intermetallic LaY (P-6m2, #187), under an applied pressure of 2 GPa by PBE (remark: without LO-TO splitting) => top zone-centre optical mode 103 cm⁻¹
beta-gallium nitride, under an applied pressure of 4 GPa by PBE+D3(BJ) => average volume per atom 11.4 Å^3/atom; vs experiment: GaN (P63mc) at ambient pressure: volume 11.52 Å³/atom (diffraction)
boron antimonide (BSb) (P6_3mc, #186) by WC => computed band gap 0.73 eV
GeZrO3 (Amm2, #38) by PBEsol => computed direct gap Eg,dir 2.941 eV
tetragonal WSi2 (I4/mmm), -2% uniaxial strain along [001] by PBEsol => min. optical phonon freq. at Γ (imag. as negative) 263.6 cm⁻¹
cubic LaAlO3 (Pm-3m), +0.8% uniaxial strain along [111] by SCAN => average volume per atom 11.0 Å^3/atom; vs experiment: unstrained LaAlO3 (Pm-3m): volume 11.11 Å³/atom (diffraction)
BO2N, sheet, +1% uniaxial strain in its plane, at right angles to a shortest lattice vector, other dimensions held by PBE0@PBE => computed direct gap Eg,dir 3.235 eV
NaNbO3 (R3m) by PBE (remark: doubtful: it includes the strain energy of another functional's geometry) => ΔEf -2.47 eV atom⁻¹; vs experiment: NaNbO3 (Pbcm): formation enthalpy -1315.9 kJ/mol (298 K)
lanthanum diantimonide (LaSb2) (Cmce, #64), (001) in-plane biaxial strain of -1.2% by PBEsol => length of lattice vector a 6.247 Å, lattice constant b 6.131 Å, c 18.32 Å, D_calc 7.240 g/cm³, mean distance to the closest neighbouring atom 3.021 Å, shortest bond length from Sb to its first coordination sphere 2.825 Å; vs experiment: LaSb2 (Cmce): a = 6.316, b = 6.197, c = 18.495 Å (powder X-ray diffraction, on the paper's own axes)
strontium zirconium tin oxide Sr2ZrSnO6 (C2/m, #12), (001)-plane biaxial strain: +1.5%, cell clamped out of plane by rigid-ion Morse (force field) => E_strain 6.659 meV/atom, mean biaxial stress (tension positive) 5.003 GPa
hafnium tungsten nitride HfWN2 (P-6m2, #187), (0001) in-plane biaxial strain of +1.2% by PBE => mean density of states in a window of roughly ±0.2 eV centred on EF 0.351 states/eV per atom, Fermi-surface average of vF 2.746 10⁵ m/s, E_strain 5.160 meV/atom, mean biaxial stress (tension positive) 6.240 GPa
ordered Sn0.25Si0.75 (P-4m2, #115), (110) in-plane biaxial strain of -1% by HSE06 => computed direct gap Eg,dir 0.992 eV